Calculated properties

Formula; Symmetry; Case; Method; Remark; Result; experiment
RuFeNa2O4; P2/m; -; r²SCAN+U; -; volume per atom 10.6 Å3/atom; -
Co2IO6; R3; -; HSE; -; theoretical bandgap energy 2.98 eV; -
ErKTe2; R-3m; -; HSE; 4f levels left out; theoretical bandgap energy 1.95 eV; -
La2GaGe2; Cmcm; -; LDA; -; "crystallographic density Dx 7.02 g cm⁻³; density of states at the Fermi level 0.67 per eV per atom"; -
Sr2CuWO6; I4/m; -; r²SCAN+rVV10; -; volume per atom 12.3 Å3/atom; volume 12.32 Å³/atom (diffraction)
ZrLi2N2; P-3m1; -; the RPA on formation and cohesion (on PBE's orbitals); -; "random-phase-approximation (RPA) formation energy -1.23 eV atom⁻¹; cohesive energy in the random-phase approximation 4.91 eV atom⁻¹"; -
AgNa3S2; Ibam; -; r²SCAN, on the structure from r²SCANh; -; electronic contribution to the dielectric constant (r2SCAN) 3.81; -
HfFe5; F-43m; double counting: fixed, kelvin: 600; PBEsol+DMFT at 600 K with a fixed double counting; -; magnetic-ion character at the poorer band edge in DMFT, set to 0 if gapless or if a wide band determines the gap 0.0 %; -